DFT results

* monoclinic Fe3MnB4 (space group Pm), ε_biax = -2% in the (001) plane: PET-OMat-S (machine-learned potential) total energy per atom referenced to zero strain 9.145 meV atom⁻¹, average in-plane stress (σxx + σyy)/2 (tensile > 0) -9.114 GPa
* trigonal MoW3S6Se2 (space group P3m1): r2SCAN meta-GGA (remark: doubtful: it includes the strain energy of another functional's geometry) formation energy -0.83 eV per atom
* ZnHgSTe (space group Pmm2), +3% shear strain between [100] and [001]: GGA-PBEsol mean nearest-neighbour distance 2.491 Å, minimum first-shell distance around S 2.390 Å, maximum first-shell bond length around sulfur 2.574 Å
* tetragonal MoMnB2 (space group I-4m2), in the WMoB2 lattice: GGA-PBEsol mean nearest-neighbour distance 2.076 Å, average nearest-neighbor distance at the 7-coordinate Mn site 2.255 Å
* monoclinic HfGeSiO6 (space group P2): CHGNet 0.3.0 (machine-learned potential) (remark: without LO-TO splitting) maximum zone-center phonon frequency (no LO-TO splitting) 1046 cm^-1
* tetragonal LaOI (space group P4/nmm): PBE+D3(BJ) (remark: doubtful) conduction-band effective mass 0.80 m_0
* trigonal SnGe (space group P3m1), biaxially strained by +2.4% in the (0001) plane, cell otherwise fixed: GGA-PBEsol N(E) within ~0.2 eV of EF 0.107 states/eV per atom, total energy per atom referenced to zero strain 11.17 meV atom⁻¹, average in-plane stress (σxx + σyy)/2 (tensile > 0) 2.663 GPa
* tetragonal Zn4MgO5 (space group I-4m2), uniaxial strain ∥ [001]: -2.25%: HSEsol calculated Eg^dir 2.694 eV; vs observed: Zn0.8Mg0.2O (alloy, Fm-3m): smallest direct gap = 4.73 eV (film, abstract says band gap)
* trigonal AlGaBN3 (space group P3m1), under 6 GPa: GGA-PBE lattice constant a 2.963 Å, c lattice constant 14.57 Å, volumetric mass density 4.484 g/cc, mean nearest-neighbour distance 1.729 Å, minimum first-shell distance around N 1.508 Å, maximum first-shell bond length around nitrogen 1.944 Å
* trigonal Sc2Ge2Te5 (space group P-3m1), uniaxial strain ∥ [11-20]: +2.4%: GGA-PBE calculated VBM–CBM gap 0.62 eV
* trigonal Zn2SeTe (space group P3m1), ε_biax = +2% in the (0001) plane: PBEsol+D3 average volume per atom 25.9 A^3/atom
* orthorhombic Ga2AsCl (space group Pmn21): GGA-PBEsol frequency of the lowest Γ-point optical mode (negative values denote imaginary frequencies) 46.47 cm^-1
* Zr2CN (space group R-3m): GGA-PBE average volume per atom 12.6 A^3/atom
* rhombohedral Sn2GeSi2 (space group R3m): MACE-MPA-0 (machine-learned potential) (remark: without LO-TO splitting) maximum zone-center phonon frequency (no LO-TO splitting) 358 cm^-1
* rock-salt BaS (space group Fm-3m), at 1 GPa: GW (G0W0 from LDA) calculated Eg^dir 3.731 eV; vs observed: BaS (NaCl structure, Fm-3m) at ambient pressure: smallest direct gap = 3.94 eV (2 K, at X)
* cubic LiNaSe (space group F-43m), ε_biax = -1.5% in the (001) plane: DFT-LDA average volume per atom 20.6 A^3/atom
* V3S4 (space group C2/m): DFT-LDA average volume per atom 14.4 A^3/atom; vs observed: volume = 15.62 Å³/atom (diffraction)
* WN (space group F-43m), at 8 GPa: SevenNet-0 (machine-learned potential) average volume per atom 12.4 A^3/atom; vs observed: WN (P-6m2) at ambient pressure: volume = 10.23 Å³/atom (diffraction)
* cubic Cd3Y (space group Fm-3m), under 4 GPa: optB88-vdW (remark: without LO-TO splitting) maximum zone-center phonon frequency (no LO-TO splitting) 163 cm^-1
* B1 PbSe, ε_biax = +1.6% in the (110) plane: DFT-LDA average volume per atom 27.6 A^3/atom; vs observed: unstrained PbSe (Fm-3m): volume = 28.67 Å³/atom (298 K, diffraction)
* Pt2NiAg2Cu7 (space group Pmm2), +2% biaxial strain in the (001) plane: DFT-LDA maximum first-shell bond length around platinum 2.694 Å, out-of-plane strain normal to (001) -2.963 %
* orthorhombic VZrHf2 (space group Imm2), ε_biax = -0.5% in the (001) plane: GGA-PBE N(E) within ~0.2 eV of EF 1.363 states/eV per atom, Fermi velocity averaged over the Fermi surface 2.242 10⁵ m/s, spin polarisation near the Fermi level -32.27 %, largest single-site spin moment (m_max) 1.377 μ_B, total energy per atom referenced to zero strain 0.303 meV atom⁻¹, average in-plane stress (σxx + σyy)/2 (tensile > 0) -0.376 GPa
* GaSbTe3, 2D sheet: GGA-PBE mean nearest-neighbour distance 2.894 Å, vertical distance between the top and bottom atoms 7.290 Å, lattice constant a 4.124 Å, b-axis lattice constant 7.264 Å, average nearest-neighbor distance at the 6-coordinate Ga site 2.938 Å
* tetragonal Mo (space group I4/mmm): GGA-PBE volumetric mass density 9.894 g/cc, mean nearest-neighbour distance 2.639 Å, lattice constant a 2.639 Å, c lattice constant 4.626 Å, average nearest-neighbor distance at the 12-coordinate Mo site 2.861 Å; vs observed: Mo (bcc, Im-3m): density = 10.2 g/cm³ (298 K)
* Ba2LiOsO6 (space group Fm-3m), +0.75% biaxial strain in the (111) plane: GGA-PBE average volume per atom 13.9 A^3/atom; vs observed: unstrained Ba2LiOsO6 (Fm-3m): volume = 13.31 Å³/atom (diffraction)
* tetragonal Pt2SrAs2 (space group P4/nmm), uniaxial strain ∥ [100]: -1.5%: GGA-PBE c lattice constant 10.01 Å, volumetric mass density 10.19 g/cc, mean nearest-neighbour distance 2.702 Å, minimum first-shell distance around As 2.519 Å, maximum first-shell bond length around arsenic 2.621 Å, average lateral strain 0.566 %
* hexagonal CuIr (space group P-6m2): GGA-PBE volumetric mass density 15.71 g/cc, mean nearest-neighbour distance 2.667 Å, lattice constant a 2.681 Å, c lattice constant 4.344 Å, average nearest-neighbor distance at the 12-coordinate Ir site 2.674 Å
* tetragonal ZnO (space group P42/mnm): GGA-PBEsol average volume per atom 12.4 A^3/atom; vs observed: ZnO (P63mc): volume = 11.90 Å³/atom (298 K, diffraction)
* stishovite (SiO2) (space group P42/mnm), +1.5% uniaxial strain along [100]: BKS (force field) average volume per atom 7.7 A^3/atom; vs observed: unstrained SiO2 (P42/mnm): volume = 7.76 Å³/atom (diffraction)
* cubic GdZn (space group Pm-3m): GGA-PBEsol N(E) within ~0.2 eV of EF 0.884 states/eV per atom, Fermi velocity averaged over the Fermi surface 3.601 10⁵ m/s, spin polarisation near the Fermi level 12.82 %, largest single-site spin moment (m_max) 7.173 μ_B
* orthorhombic NbTiZr2N4 (space group Pmmm): AM05 formation energy -1.82 eV per atom
* NiAl2 (space group Immm), -1.6% biaxial strain in the (001) plane: GGA-PBE (remark: without LO-TO splitting) maximum zone-center phonon frequency (no LO-TO splitting) 434 cm^-1